First-principles data

Q: What does GGA-PBEsol give for lanthanum iron oxide (space group Pm-3m, #221)?
A: The density of states N(E) averaged over approximately EF ± 0.2 eV is 0.477 states/eV per atom, the DOS spin polarization near EF is -62.77 % and the maximum local spin moment is 2.438 μB.
When LaFeO3 (orthorhombic perovskite, Pnma) is measured, the ordered moment is 4.6 μB (for Fe).

Task: estimate the r²SCAN result for hcp rhenium (space group P63/mmc, #194) (at 15 GPa).
Answer: lattice parameter a 2.724 Å, length of lattice vector c 4.417 Å, crystal density 21.78 g/cm³, mean distance to the closest neighbouring atom 2.711 Å, shortest Re nearest-neighbour distance 2.711 Å and distance from rhenium to the furthest atom in its first coordination sphere 2.724 Å
Experiment gives Re (P63/mmc) at ambient pressure a density of 20.8 g/cm³ (298 K). Experiment gives Re (hexagonal, P63/mmc) at ambient pressure a = 2.76 Å.

Task: estimate the GGA-PBE result for ordered Hf0.5Zr0.5O2 (space group Cmmm, #65).
Answer: computed Eg^dir 3.663 eV

Q: What does GGA-PBEsol give for LuKTe2 (space group I4/mcm, #140)?
A: The CBM effective mass is 0.98 m0.

Task: estimate the PBE+SOC result for ordered Ta0.75Nb0.25Ru (space group I4/mmm, #139).
Answer: density of states N(E) averaged over approximately EF ± 0.2 eV 0.895 states/eV per atom

Task: estimate the rigid-ion Morse (force field) result for ZnO (space group F-43m).
Answer: total energy with respect to the P42/mnm structure -3.03 meV/atom

Task: estimate the GGA-PBE result for DyMn6Ge4Si2 (space group P6/mmm).
Answer: V/N 14.1 A^3/atom

Task: estimate the r²SCAN+rVV10 result for stannous sulfide (space group Pmn21, #31) (remark: doubtful: it relaxed to a cell whose proportions differ from the given one's by over 8%).
Answer: V/N 26.6 A^3/atom
Measurements on SnS (Pnma) find a volume of 24.31 Å³/atom (diffraction).

Task: estimate the HSE06@PBE result for sodium indate (space group R-3m, #166) (at 20 GPa).
Answer: computed E_gap 4.08 eV
Experimentally, NaInO2 (R-3m) at ambient pressure has a band gap of 3.85 eV (powder, diffuse reflectance).

Q: What does r²SCAN+rVV10 give for GeYGa3Te7 (space group P3m1)?
A: The V/N is 28.5 A^3/atom.

Q: What does PET-OMat-S (machine-learned potential) give for FeCo2NiB2 (space group Cm, #8)?
A: The V/N is 8.8 A^3/atom.

Task: estimate the SevenNet-0 (machine-learned potential) result for ordered TlI0.5Br0.5 (space group P4/mmm, #123) (remark: without LO-TO splitting).
Answer: highest-frequency Γ mode without LO–TO splitting 48 cm^-1

Task: estimate the GGA-PBEsol result for Hf3N2O3 (space group Cmcm) (+2.25% uniaxial strain along [001]).
Answer: computed E_gap 3.29 eV

Task: estimate the GGA-PBE result for YScAlN3 (space group C2/m, #12) (+1.2% [001] uniaxial strain).
Answer: computed Eg^dir 1.252 eV

Q: What does CHGNet 0.3.0 (machine-learned potential) give for AuCu3Sn4 (space group C2/m, #12) (+1.6% equibiaxial strain in (001), other strain components zero)?
A: The strain energy is 5.402 meV/atom and the average in-plane normal stress (+ tensile, − compressive) is 2.457 GPa.

Q: What does SCC-DFTB (tight binding) give for elemental silicon (space group Ia-3, #206) (at 3 GPa)?
A: The V/N is 18.0 A^3/atom.
Experimentally, Si (Ia-3) at ambient pressure has a volume of 18.26 Å³/atom (diffraction).